First-principles data

We ran PBEsol on Hf4 Lu3 Nb3 O20 (P-1, #2) and found that its E_form is -3.3 eV atom⁻¹.
We ran r²SCAN+rVV10 on CsSb2O3Br (R3m) and found that its density is 4.61 g/cm³, its signed distance to the hull of all other phases (positive above) is 29 meV/atom and its cohesive energy (E_coh) is 3.94 eV atom⁻¹.
When L10 PtZn is calculated with PBE, the modulus of rigidity is 64 GPa and the modulus of elasticity in tension is 172 GPa.
When Be5 Ni3 Si1 (P3m1, #156) is calculated with PBE, the magnetization M is 0.0 Bohr magnetons per atom.
When N3 P2 Rb1 S1 (P21, #4) is calculated with r²SCAN+rVV10, the density is 3.16 g/cm³, the signed distance to the hull of all other phases (positive above) is 6 meV/atom and the cohesive energy (E_coh) is 4.42 eV atom⁻¹.
When Ag1 Te1 Tl1 (Pnma, #62) is calculated with HSE06, the computed smallest direct band-gap energy Eg,dir is 1.22 eV.
We ran r²SCAN+rVV10 on Cl2 Pd1 (Imma, #74) and found that its average volume per atom is 22 A^3/atom. As measured, Cl2 Pd1 (Pnnm) has a volume of 23.33 Å³/atom (diffraction).
We ran PBEsol on O2 Si1 (I-4m2, #119) and found that its magnetization M is 0.0 Bohr magnetons per atom.
We ran r²SCAN+U on B1 O3 Rh1 (R-3c, #167) and found that its density is 5.96 g/cm³ and its signed distance to the hull of all other phases (positive above) is -39 meV/atom.
We ran r2SCAN on Cu2 F5 K1 (Pmc21, #26) and found that its average volume per atom is 16 A^3/atom.
We ran r²SCAN+rVV10 on Eu1 H3 O3 (P21/m, #11) and found that its computed energy band gap is 0.8 eV.
When Ga2 H7 Na1 (Pc, #7) is calculated with r2SCAN, the density is 1.88 g/cm³ and the cohesive energy (E_coh) is 2.36 eV atom⁻¹.
When B2 Mn1 Re5 (Amm2, #38) is calculated with r2SCAN, the B0 is 334 GPa.
We ran r²SCAN+rVV10 on Cl6 Pd1 Re1 (R-3, #148) and found that its largest atomic magnetic moment is 1.54 Bohr magnetons and its μ_0M_s is 0.07 T.
When Cl1 Lu3 O4 (Cmcm, #63) is calculated with r2SCAN, the density is 8.16 g/cm³, the signed distance to the hull of all other phases (positive above) is 27 meV/atom and the cohesive energy (E_coh) is 6.86 eV atom⁻¹.
We ran r2SCAN on BaMgSi2O6 (I4/m) and found that its magnetization M is 0.0 Bohr magnetons per atom.